Calculated properties

BaBi<sub>3</sub>Fe<sub>3</sub>TiO<sub>12</sub> (R3) by r²SCAN+U -> formation energy from the elements -1.99 eV atom⁻¹
niobium nitride Nb<sub>3</sub>N<sub>2</sub> (R-3c) by r²SCAN+rVV10 (remark: without scattering by electrons; metallic, and in good metals electrons carry most of the heat; the lattice part leaves out scattering by electrons, so may be too high) -> electronic part of the thermal conductivity (WF law, r2SCAN, 300 K) 16.00 W/mK, lattice contribution to the thermal conductivity along a at 300 K (Boltzmann transport, r2SCAN functional) 61.32 W/mK, b-axis lattice thermal conductivity at 300 K from the Boltzmann transport equation with r2SCAN 61.32 W/mK, lattice thermal conductivity κ<sub>L</sub> in the c direction at 300 K from the phonon BTE with the r2SCAN functional 61.57 W/mK, isotopically pure average lattice thermal conductivity at 300 K (r2SCAN, BTE) 61.46 W/mK, r2SCAN-BTE phonon thermal conductivity at 300 K, maximised over all directions 61.57 W/mK
AlSiCN (P3m1) by HSE06, without spin-orbit coupling -> calculated photodiode band gap 4.41 eV
potassium rhodium arsenide KRh<sub>2</sub>As<sub>2</sub> (I4/mmm) by r²SCAN+rVV10 -> spin polarization of the current (negative for minority spin) 0.00 %, rms Fermi velocity 5.80 10⁵ m/s, ω<sub>p</sub>,min over all directions 1.57 eV, product of bulk resistivity and electron mean free path 24.6 10⁻¹⁶ Ω m², ρ<sub>0λ</sub> along the optimal transport axis 17.6 10⁻¹⁶ Ω m², worst-axis ρλ product 117.4 10⁻¹⁶ Ω m²
SrLa<sub>2</sub>Ga<sub>6</sub> intermetallic (P6/mmm) by linear response in r²SCAN -> λ 0.71
Zr<sub>2</sub>GeTe (P6<sub>3</sub>/mmc), (0001) surface plane by r²SCAN+rVV10 -> surface energy per unit area 1.40 J/m^2
Ge<sub>2</sub>Se<sub>3</sub> (R-3m) by r²SCAN -> calculated energy gap 0.00 eV [measured: Ge2Se3 (amorphous): optical gap = 1.8 eV]
NaSi<sub>2</sub>N<sub>3</sub> (Cmc2<sub>1</sub>), (110) surface plane by r²SCAN+rVV10 -> surface energy per unit area 1.74 J/m^2
calcium gallium nitride Ca<sub>3</sub>GaN<sub>3</sub> (P6<sub>3</sub>/m), (0001) surface plane by r²SCAN -> VBM depth below vacuum 4.12 eV
zirconium titanium nitride ZrTi<sub>2</sub>N (P6<sub>3</sub>/mmc), (10-13) surface plane by r²SCAN -> work function 3.95 eV
magnesium beryllium selenide MgBe<sub>2</sub>Se<sub>3</sub> (Cc), temperature: 300, mass of: Be, mass: 79.0 by Boltzmann equation in r²SCAN, with Be's mass set to 79 -> coherence fraction κ<sub>C</sub>/(κ<sub>P</sub> + κ<sub>C</sub>) at 300 K from r2SCAN BTE calculations with one element's mass modified 1.75 %, r2SCAN BTE 4ph share of heat-carrying phonon scattering at T = 300 K with mass substitution on one element 6.1 %, κ-weighted median phonon MFP at 300 K with mass substitution on one element (Boltzmann transport, r2SCAN meta-GGA) 93.3 nm, κ<sub>ph</sub>,a (300 K, r2SCAN BTE, modified mass for one atomic species) 10.28 W/mK, r2SCAN lattice thermal conductivity κ<sub>lat</sub> in the b direction at 300 K from the Boltzmann transport equation with one element's mass altered 10.17 W/mK, r²SCAN Boltzmann transport lattice thermal conductivity κ<sub>lat</sub> along c at 300 K with an artificial mass for one element 10.23 W/mK
hafnium tin oxide Hf<sub>3</sub>SnO<sub>8</sub> (P2) by r²SCAN -> lattice contribution to the thermal conductivity along a at 300 K (Boltzmann transport, r2SCAN functional) 13.01 W/mK, b-axis lattice thermal conductivity at 300 K from the Boltzmann transport equation with r2SCAN 8.49 W/mK, lattice thermal conductivity κ<sub>L</sub> in the c direction at 300 K from the phonon BTE with the r2SCAN functional 12.74 W/mK, phonon mean free path at 50% cumulative lattice thermal conductivity at 300 K (BTE, r2SCAN) 58.7 nm, isotopically pure average lattice thermal conductivity at 300 K (r2SCAN, BTE) 11.48 W/mK, 4ph scattering rate Γ<sub>4ph</sub> normalised by the total rate for heat-carrying modes at 300 K (BTE with r2SCAN force constants) 3.0 %
strontium gallium oxide SrGa<sub>4</sub>O<sub>7</sub> (C2/c) by r²SCANh -> volume per atom 14.1 A^3/atom [measured: volume = 14.11 Å³/atom (diffraction)]
Cd2ZnSe3 (Cmc21), temperature: 900, bands: hse06, carriers: electrons, doping: 19 by perturbation theory (r²SCAN) -> AMSET input high-frequency relative permittivity 6.4
lanthanum rhodium phosphide LaRh<sub>2</sub>P<sub>2</sub> (P4/nmm) by r²SCAN -> fraction of the positive contribution to thermal expansion canceled by modes with negative Grüneisen parameters at 300 K (r2SCAN) 0.00 %, mean linear thermal expansion coefficient at 300 K within the full quasi-harmonic approximation (r2SCAN) 11.5 ×10⁻⁶ K⁻¹
LaFe9Si4 (I4/mcm) by r²SCAN -> bulk modulus B 115 GPa
Li3Sr3Cd (Imm2) by r²SCAN -> volume per atom 36.1 A^3/atom
murdochite-type Ni<sub>6</sub>MnO<sub>8</sub>, gap: own, wavelength: 589, thickness: 200 by r²SCAN+U with independent particles and r²SCAN+U's gap, where absorption reaches 1 per μm (remark: by direct transitions alone, 0.39 eV above the indirect gap) -> threshold energy hν for an absorption coefficient of 1 per micron 2.75 eV
KBaYB6O12 (R3) by r²SCAN with the gap of HSE06, with independent particles -> largest principal refractive index in the long-wavelength limit 1.65, single-oscillator energy E<sub>0</sub> 13.0 eV
rutile-type VF<sub>2</sub> by r²SCAN -> calculated smallest direct band-gap energy E<sub>g</sub>,dir 2.12 eV
strontium zinc germanide Sr<sub>2</sub>Zn<sub>3</sub>Ge (Pmm2) by r²SCAN -> net magnetization 0.00 μB per atom
sodium mercury fluoride Na<sub>2</sub>HgF<sub>6</sub> (Pnnm), (101) surface plane by r²SCAN -> VBM depth below vacuum 8.70 eV
CsNO<sub>2</sub> (P3<sub>1</sub>21) by HSE -> calculated energy gap 4.24 eV
pyrochlore Y<sub>2</sub>Mo<sub>2</sub>O<sub>7</sub> by r²SCAN -> reflectance difference between polarizations at 633 nm 0 points